Computed values

Calculations on P substituting for Si (site 1 of 2) in TiSi2TaC4 [P3m1] (12.5% P) with DFT (PBE) yield an a-axis length of 3.191 Å, a c lattice constant of 10.99 Å, an average distance from the impurity site to the 4 nearest atoms of 1.859 Å and a per-atom volume change ΔV/V_0 of -0.484 %.
Calculations on the (110) surface of Heusler TaRu2Al [Fm-3m] (4.3 Å film) with DFT (PBEsol) yield a work function Φ of 4.77 eV.
Calculations on Ca8Cl15S [Cm] (small pair separation) with MACE-MPA-0 (machine-learned potential) (remark: doubtful: it includes the strain energy of another functional's geometry) yield an energy of the pair relative to the two isolated defects of -0.945 eV.
With r2SCAN0, we obtain for GeSSeSn [R3m] (remark: doubtful) a calculated largest energy gap near the Fermi level of 0.469 eV and a calculated HOMO-LUMO gap of 0.469 eV.
With DFT (PBE), we obtain for a (1 1 0)-oriented surface of NaCl-type SSr (16.9 Å slab) an E_surf of 0.82 J/m².
Calculations on HfZr3NbN5 (hafnium zirconium niobium nitride) [Imm2] with r2SCAN meta-GGA yield an enthalpy of formation of -1.82 eV/atom.
With DFT (PBEsol), we obtain for a neutral Bi vacancy defect (Vac_Bi) in Bi2O2S [I4/mmm] (25-atom supercell, elemental reference states) an E_f of 4.97 eV.
Calculations on a sheet of Mo2TeS3 with DFT (PBEsol) yield a valence band maximum below the vacuum level of 5.40 eV.
With PET-OMAD-S (machine-learned potential), we obtain for Ge2Si6VW3 [C2/m] (remark: without LO-TO splitting) a maximum zone-center phonon frequency (no LO-TO splitting) of 398 cm-1.
Calculations on a neutral Cu vacancy defect (Vac_Cu) in Cu2GaAlO4 (copper gallium aluminum oxide) [P-3m1] (32-atom simulation cell, -1.2% equibiaxial strain parallel to (0001)) with DFT (PBEsol) (remark: doubtful) yield a cell spin magnetic moment of 0.443 μ_B and a maximum local spin moment of 0.100 μ_B.
With DFT (PBE), we obtain for a (0 1 0)-oriented surface of AgTlTe (silver thallium telluride) [Pnma] (9.9 Å slab) (remark: doubtful: the cells may differ in a second way, such as a distortion that only some of them made, so their differences needn't come from the stated change) an electron affinity of 3.49 eV.
With HSE06@PBE, we obtain for a sheet of InSe [R3m] (1 layer) a calculated E_g of 2.37 eV. Measurements on InSe (R3m) find a band gap of 1.48 eV (nanostructure, 5 layers, 300 K, Photoluminescence).
With HSE06 hybrid DFT, we obtain for a (110) slab of InAs (indium arsenide) (thickness ~13 Å, Sb replacing the outermost As atoms) an electron affinity of 3.88 eV.
With DFT-LDA, we obtain for a (11-20)-oriented surface of AlAsInSb [P3m1] (8.7 Å slab) a calculated E_g of 1.16 eV.
Calculations on FeCu3 [P4/mmm] with EAM (force field) yield a Voigt–Reuss–Hill shear modulus of 40.87 GPa, a VRH Young's modulus of 111.2 GPa, a C11 of 223.0 GPa, a C12 of 62.81 GPa, a C13 of 119.1 GPa and a C33 of 149.0 GPa.
Calculations on a (1 1 0)-oriented surface of intermetallic NbCoPb [F-43m] (8.5 Å slab) with DFT (PBEsol) yield a work function Φ of 4.28 eV.